Simulation summary

monoclinic Rb2LaBiTe4 in P2/m, at 1 GPa by r2SCAN (remark: doubtful) => electron effective mass 0.29 electron masses
rhombohedral COTe in R3m, +2% strain applied along the [11-20] axis by vdW-DF-cx (remark: doubtful) => electron effective mass 1.19 electron masses
Fr3NaBrCl3 in Amm2 by mBEEF => electron effective mass 0.42 electron masses
ScInS2 in P63/mmc, +0.5% biaxial strain in the (10-10) plane by MGGAC => electron effective mass 0.43 electron masses
cubic CaSiO3 perovskite, uniaxial [001] strain of -4.5%, laterally clamped by r2SCAN => electron effective mass 0.57 electron masses
gamma-TeO2 by PBEsol => electron effective mass 0.59 electron masses
orthorhombic Zn2Pb2SSe2Te in Amm2 by LDA (remark: doubtful) => electron effective mass 0.30 electron masses
chalcopyrite MgSiN2 in I-42d, +2.4% biaxial strain in the (001) plane, other dimensions held by LAK => electron effective mass 0.44 electron masses
C6HBr2N3O6 in C2, at 1.5 GPa by HSE06+D3 => electron effective mass 4.76 electron masses
orthorhombic PbGeO3 in Pmmn by rev-vdW-DF2 => electron effective mass 0.42 electron masses
Al6Si5 in R-3c, at 15 GPa by PBEsol (remark: doubtful: the gap is so narrow that the bands may be inverted) => electron effective mass 0.20 electron masses
cubic SrTiIrGa in F-43m by r2SCAN => electron effective mass 0.93 electron masses
tetragonal CaC2 in I4/mmm, (110)-plane biaxial strain: -3.6%, cell clamped out of plane by GLLB-SC (remark: doubtful) => electron effective mass 0.43 electron masses
rhombohedral LaInS2 in R-3m, at 1.5 GPa by PBEsol => electron effective mass 1.03 electron masses
tetragonal AgAlGeO4 in I-4, (001)-plane biaxial strain: +2.4%, cell clamped out of plane by r2SCAN => electron effective mass 0.48 electron masses
trigonal MgZnMo2N4 in P-3m1, -1.2% strain applied along the [0001] axis by r2SCAN (remark: doubtful) => electron effective mass 0.57 electron masses
tetragonal Cu2GaAlS4 in I-4, +1.5% strain applied along the [110] axis by HSE06 => electron effective mass 0.23 electron masses
ZnAl2O4 spinel, +1% strain applied along the [110] axis by PBEsol => electron effective mass 0.34 electron masses
tetragonal Bi2O2Se in I4/mmm, +0.75% strain applied along the [100] axis by LDA (remark: doubtful: the gap is so narrow that the bands may be inverted) => electron effective mass 0.15 electron masses; vs measured: unstrained Bi2O2Se (I4/mmm): electron mass = 0.13 m_e (in the basal plane, Shubnikov-de Haas oscillations)
rhombohedral LiAlSe2 in R3m by TASK => electron effective mass 0.26 electron masses
monoclinic KGaS2 in C2 by mBEEF => electron effective mass 0.39 electron masses
bismuthinite (Bi2S3), -1.5% (100) biaxial strain by r2SCAN+rVV10 (remark: doubtful) => electron effective mass 0.46 electron masses; vs measured: Bi2S3 (Pnma): electron mass = 0.76 m_e (polycrystal, 3.4e+19 carriers per cm³, 295 K)
tetragonal LuNbO4 in I41/a, with the lattice vectors of LuBiO4 by r2SCAN+D3(BJ) => electron effective mass 2.19 electron masses
ScAg2GaS4 in C2, C2 order by PBEsol => electron effective mass 0.32 electron masses